Simulation summary

Ge3SnO8 (Pmmm) by DFT-PBEsol -> average volume per atom 10.2 Å³ per atom
HgZn2S3 (Imm2) by DFT-PBEsol -> average volume per atom 21.0 Å³ per atom
Nb3Ru4Cu (I4/mmm) by r2SCAN+SOC -> average volume per atom 15.0 Å³ per atom
Be2Zn2SeS3 (Cm) by PET-MAD-S 1.6+D3(BJ) (machine-learned potential) -> average volume per atom 17.3 Å³ per atom
Mg3TlN (Pm-3m) by PET-OMAD-S (machine-learned potential) -> average volume per atom 16.6 Å³ per atom
TaCu2 (Fmmm) by DFT (LDA) -> average volume per atom 13.0 Å³ per atom
Nb2AlN (R-3m) by DFT-r2SCAN -> average volume per atom 14.1 Å³ per atom
CoPt4Cd (P4/mmm) by DFT-PBEsol -> average volume per atom 14.8 Å³ per atom
YZn (Cmcm) by PET-OMat-S (machine-learned potential) -> average volume per atom 23.5 Å³ per atom; vs experiment: YZn (Pm-3m): volume = 22.56 Å³/atom (diffraction)
La2C2N4IBr (Pm) by DFT-PBEsol -> average volume per atom 17.2 Å³ per atom
TiCu2Sn (P4/mmm) by OFR2 -> average volume per atom 15.1 Å³ per atom
Bi2S2Se (R-3m), under uniaxial strain of +1.6% in the [1-100] direction by rev-vdW-DF2 -> average volume per atom 27.6 Å³ per atom